Simulation summary

[phonons alone in r²SCAN, at 300 K] Ti2MoPt (Fm-3m): electron λ_mfp(300 K) = 20.8 nm
[r²SCAN+rVV10] K2SiAs2 (Ibam) (remark: without LO-TO splitting): highest phonon wavenumber at q = 0 (without LO–TO splitting) = 419 cm^-1
[r²SCAN] 2H-cuprous aluminate: high-frequency dielectric constant ε_∞ (r2SCAN) = 5.25; vs observed: CuAlO2 (R-3m): electronic permittivity 5.1 (single crystal, in the basal plane, fit to refractive-index dispersion from interference fringes)
[r²SCAN] ZnO2 (zinc peroxide) (Pa-3): total magnetic moment per atom = 0.00 Bohr magnetons per atom
[a calculation of effective masses (r²SCAN on HSE06+D3's structure, without spin-orbit coupling)] InSeCl (indium selenide chloride) (R3m): avg. m_h* = 1.06 m_e, DOS effective mass of electrons m_de = 1.05 m_e, smallest principal value of the conduction-band effective mass tensor = 0.44 m_e, largest principal value of the conduction-band effective mass tensor = 0.65 m_e, interband spacing to the next-higher band at the electron band edge = 2.98 eV, m*_DOS,h = 4.35 m_e
[r²SCAN+rVV10, from the Fermi surface] diyttrium carbide electride: mean plasma energy ħω_p = 2.49 eV
[r²SCAN] YRh (Pnma): total magnetic moment per atom = 0.00 Bohr magnetons per atom
[r²SCAN] Hg2Ge2O5 (C2): theoretical Kane energy E_P of the lowest direct interband transition = 2.98 eV
[at 0 K, the Pockels tensor] SrTiN2 (P4/nmm): maximum clamped Pockels coefficient r^S = 0.00 pm/V, clamped (n³r/ε)_max with ε along the field = 0.00 pm/V, largest n³r at constant strain = 0.00 pm/V
[r²SCAN+rVV10] Tl2CdSe4 (I-4): average volume per atom = 29.3 Å3/atom
[r²SCAN+D4, averaged at 300 K] BiBr3 (Immm): avg. m_h* = 0.61 m_e
[r²SCAN+rVV10] LiBeP (R-3m): ρ = 1.95 g cm⁻³, energy relative to the most stable decomposition products = 45 meV atom⁻¹, cohesive energy (E_coh) = 3.64 eV atom⁻¹; vs observed: LiBeP (anti-PbFCl type, P4/nmm): density 1.98 g/cm³
[r²SCAN+rVV10, for the best-conducting or the mean polarisation] NaCu2S2 (R-3m): lowest plasmon energy ħω_p (highest-conductivity or averaged polarization) = 1.96 eV
[r²SCAN+rVV10] FeGa3As4 (P-4m2): electron effective mass m* = 1.09 m_e
[G0W0 with spin-orbit coupling] Cs2HgO2 (I4/mmm): theoretical E_g = 4.10 eV
[r²SCAN+rVV10] Pt6HgIn5 (P-6m2): majority-minus-minority spin polarisation of the current = 0.0 %, rms electron velocity at the Fermi level = 8.61 10⁵ m/s, ħω_p (minimum over directions) = 2.75 eV, ρλ product = 17.7 10⁻¹⁶ Ω m², product of bulk resistivity and mean free path along the most favourable axis = 7.3 10⁻¹⁶ Ω m², product of bulk resistivity and mean free path along the least favourable axis = 59.8 10⁻¹⁶ Ω m²
[r²SCAN+rVV10] KNaTe (P4/nmm): E_f = -1.20 eV atom⁻¹
[r²SCAN] orthorhombic SiP2 (Pbam): E_f = -0.16 eV atom⁻¹
[r²SCAN, of the electrons alone] Li2BeSe2 (Ibam): optical anisotropy Δn = 0.102, refractive index = 2.121
[r²SCAN] AsPSe3 (P3): theoretical minimum direct band gap = 1.18 eV
[r²SCAN+rVV10] TaNbCCl2 (P3m1): theoretical E_g = 0.00 eV
[HSE] NaCu3Te2 (R-3m): theoretical E_g = 1.04 eV
[r²SCAN] BeP2O4F4 (C2/c): ρ = 2.41 g cm⁻³, energy relative to the most stable decomposition products = -34 meV atom⁻¹, cohesive energy (E_coh) = 5.06 eV atom⁻¹
[linear response in r²SCAN] full-Heusler ScAu2Al: electron-phonon coupling parameter λ_el-ph = 1.39; vs observed: electron–phonon coupling constant 0.77 (by McMillan's formula, inverted McMillan formula from Tc and the Debye temperature)